According to DFT-PBEsol, YSc2InN4 (Cccm) has a calculated E_gap of 0.71 eV. According to DFT-r2SCAN, ordered Sn0.5Ge0.25Si0.25 (P-4m2) has a calculated E_gap of 0.27 eV. In experiments on unstrained SiC (3C, F-43m), the band gap is 2.36 eV (approximate). According to GW (G0W0@LDA), 3C-SiC (F-43m) (-2% biaxial strain in the (001) plane) has a calculated E_gap of 2.07 eV. According to DFT-PBEsol, Cd2HfZrO6 (Fm-3m) has a calculated E_gap of 0.00 eV. Experiment gives PbSnO3 (Fd-3m) a band gap of 2.8 eV (powder, UV-vis diffuse reflectance). At the PBEsol+U level, PbSnO3 (I4/m) shows a calculated E_gap of 1.35 eV. According to HSE03, Hf3WO8 (Pmmm) has a calculated E_gap of 0.00 eV. According to DFT-HSE06, Sr2WMoO6 (Fm-3m) has a calculated E_gap of 0.00 eV. According to DFT-PBEsol, InAlO3 (R32) (+2.25% [0001] uniaxial strain, lateral dimensions fixed) has a calculated E_gap of 2.36 eV. According to DFT (LDA), ScGa2AlO6 (R3) (-1% uniaxial strain along [11-20]) has a calculated E_gap of 3.74 eV. At the DFT-PBE level, scheelite-type CaZnF4 shows a calculated E_gap of 5.10 eV. According to DFT-PBE, CrNbS4 (P-6m2) (+0.5% biaxial strain in the (0001) plane) (remark: doubtful) has a calculated E_gap of 0.00 eV. According to DFT (LDA), Zr4PtZn (C2/m) has a calculated E_gap of 0.00 eV. As measured, AlSb (sphalerite, F-43m) has a band gap of 1.58 eV (300 K, indirect). According to WC, wurtzite AlSb (P6_3mc) has a calculated E_gap of 0.89 eV. As measured, In3PAs2 (alloy, F-43m) has a band gap of 0.7 eV (0 K, transmission edge and photoluminescence). At the PBE0 level, In3PAs2 (C2) (C2 order with 56% unlike pairs) shows a calculated E_gap of 1.30 eV. At the r2SCAN+D3(BJ) level, AlB5N6 (P3m1) (uniaxially strained by -1% along [1-100]) shows a calculated E_gap of 3.72 eV. Experiment gives Al0.5In0.5P (alloy, F-43m) a smallest direct gap of 2.69 eV (film, 5 K). According to GW (G0W0@PBE), InAlP2 (P-4m2) has a calculated E_gap of 2.20 eV. At the DFT-PBEsol level, Sr2TiPbO6 (P4/mmm) shows a calculated E_gap of 1.19 eV. When unstrained Se (hexagonal, P3121) is measured, the band gap is 1.74 eV (300 K). According to PBE+D3(BJ), Se (P3_121) (-0.8% equibiaxial strain in (0001)) has a calculated E_gap of 0.38 eV. When SnSb (phase not stated) is measured, the band gap is 0 eV (a metal, no gap). At the PW91 level, rock-salt SnSb (Fm-3m) shows a calculated E_gap of 0.00 eV. At the DFT-r2SCAN level, Cd3SnTe4 (Imma) shows a calculated E_gap of 0.00 eV. Experiment gives unstrained In0.5Ga0.5P (alloy, F-43m) a band gap of 1.9 eV (298 K, direct, random alloy (disordered Ga/In)). At the GLLB-SC level, CuAu-type In0.5Ga0.5P (-1% equibiaxial strain in (001)) shows a calculated E_gap of 1.61 eV. In the lab, WS2 (P63/mmc) shows a band gap of 1.35 eV (layer-type). At the GW (G0W0@LDA) level, WS2 (P6_3/mmc) shows a calculated E_gap of 1.35 eV. In experiments on unstrained FeSi (B20 (ε), P213), the band gap is 0.05 eV. According to DFT-PBEsol, B20 FeSi (+2% equibiaxial strain in (111)) (remark: doubtful: the gap is so narrow that the bands may be crossed or inverted) has a calculated E_gap of 0.10 eV. According to PBEsol0, Si3GeN4SeO (P1) has a calculated E_gap of 5.55 eV. In the lab, MgTe (P63mc) shows a band gap of 3.49 eV (β, wurtzite, direct). According to WC, wurtzite MgTe (P6_3mc) has a calculated E_gap of 2.38 eV. According to GW (G0W0@PBEsol), ScAlN2 (P3m1) (at 4 GPa) has a calculated E_gap of 4.25 eV. At the DFT (LDA) level, SnHf3O8 (P3m1) (+1.6% biaxial strain in the (0001) plane, other dimensions held) shows a calculated E_gap of 3.67 eV. According to rev-vdW-DF2, ordered W0.5Mo0.5O3 (Pm) has a calculated E_gap of 1.44 eV. At the AM05 level, a sheet of BiSb3S6 shows a calculated E_gap of 0.70 eV. According to GFN1-xTB (tight binding), NbW3Se8 (Imm2) (at p = 2 GPa) has a calculated E_gap of 0.00 eV. At the AM05 level, Sc3In2AlN6 (P3m1) shows a calculated E_gap of 1.61 eV. At the DFT-r2SCAN level, Si5C3Ge2 (Imm2) (+1% biaxial strain in the (001) plane) shows a calculated E_gap of 0.00 eV.